Simulation summary

Q: What does PBE+U give for Mg4V6O13 (space group C2)?
A: The lattice constant a is 16.20 Å, the lattice constant b is 5.118 Å, the lattice constant c is 6.011 Å and the β of the conventional cell is 91.00 °.

Task: estimate the DFT (LDA) result for ZnTiWO6 (space group Cm).
Answer: lattice constant a 9.495 Å, lattice constant b 3.697 Å, lattice constant c 6.363 Å, density 6.405 g/cm³, mean distance to the nearest neighbour 1.822 Å and β of the conventional cell 114.2 °

Q: What does DFT-r2SCAN give for GaAlAsBi (space group I2_12_12_1) (-2% biaxial strain in the (001) plane)?
A: The lattice constant a is 5.897 Å, the lattice constant b is 5.902 Å, the lattice constant c is 12.15 Å, the density is 5.977 g/cm³, the mean distance to the nearest neighbour is 2.525 Å and the shortest distance from Al to its first shell of neighbours is 2.463 Å.

Task: estimate the PBE+D3(BJ) result for TaMoS4 (space group Cm) (-1.5% biaxial strain in the (100) plane).
Answer: lattice constant a 11.96 Å, lattice constant b 3.185 Å, lattice constant c 5.526 Å, density 6.470 g/cm³, mean distance to the nearest neighbour 2.412 Å and shortest distance from Mo to its first shell of neighbours 2.406 Å

Task: estimate the DFT-r2SCAN result for wurtzite InP (space group P6_3mc) (-1% uniaxial strain along [0001]).
Answer: lattice constant a 4.178 Å, lattice constant c 6.776 Å, density 4.726 g/cm³, mean distance to the nearest neighbour 2.552 Å, shortest distance from In to its first shell of neighbours 2.552 Å and longest distance from In to its first shell of neighbours 2.553 Å
Experimentally, InP (P63mc) has a = 4.142, c = 6.801 Å (nanostructure, X-ray diffraction). Experimentally, unstrained InP (cubic -43m, F-43m) has a density of 4.787 g/cm³.

Q: What does DFT-PBE give for Ge2SiC (space group Pmm2) (+1% uniaxial strain along [010])?
A: The lattice constant a is 3.208 Å, the lattice constant b is 3.848 Å, the lattice constant c is 5.323 Å, the density is 4.684 g/cm³, the mean distance to the nearest neighbour is 2.086 Å and the shortest distance from Ge to its first shell of neighbours is 2.139 Å.

Task: estimate the DFT-PBE result for ScSi2TaO8 (space group I-4m2) (-2% uniaxial strain along [001]).
Answer: lattice constant a 6.597 Å, lattice constant c 5.852 Å, density 5.347 g/cm³, mean distance to the nearest neighbour 1.716 Å, shortest distance from Si to its first shell of neighbours 1.638 Å and longest distance from Si to its first shell of neighbours 1.640 Å

Task: estimate the rev-vdW-DF2 result for ordered Sn0.25Ge0.75Se0.5Te0.5 (space group Pm).
Answer: lattice constant a 4.288 Å, lattice constant b 4.147 Å, lattice constant c 12.08 Å, density 5.825 g/cm³, mean distance to the nearest neighbour 2.703 Å and β of the conventional cell 95.79 °

Q: What does DFT-PBEsol give for In4PSb3 (space group P3m1) (+0.8% biaxial strain in the (0001) plane)?
A: The lattice constant a is 4.523 Å, the lattice constant c is 14.71 Å, the density is 5.448 g/cm³, the mean distance to the nearest neighbour is 2.725 Å, the shortest distance from P to its first shell of neighbours is 2.564 Å and the longest distance from P to its first shell of neighbours is 2.696 Å.

Task: estimate the DFT-PBEsol result for ordered NiSi0.25Ge0.75 (space group Pm) (at 6 GPa).
Answer: lattice constant a 5.198 Å, lattice constant b 3.411 Å, lattice constant c 5.585 Å, density 8.062 g/cm³, mean distance to the nearest neighbour 2.292 Å and shortest distance from Ni to its first shell of neighbours 2.246 Å

Q: What does PBE+D3(BJ) give for TiMoTe4 (space group Pmn2_1)?
A: The lattice constant a is 3.412 Å, the lattice constant b is 6.562 Å, the lattice constant c is 13.06 Å, the density is 7.428 g/cm³ and the mean distance to the nearest neighbour is 2.731 Å.

Q: What does DFT-PBEsol give for Ag2CuAl (space group P4/mmm) (at 8 GPa)?
A: The lattice constant a is 3.925 Å, the lattice constant c is 3.650 Å, the density is 9.045 g/cm³, the mean distance to the nearest neighbour is 2.680 Å, the shortest distance from Al to its first shell of neighbours is 2.680 Å and the longest distance from Al to its first shell of neighbours is 2.775 Å.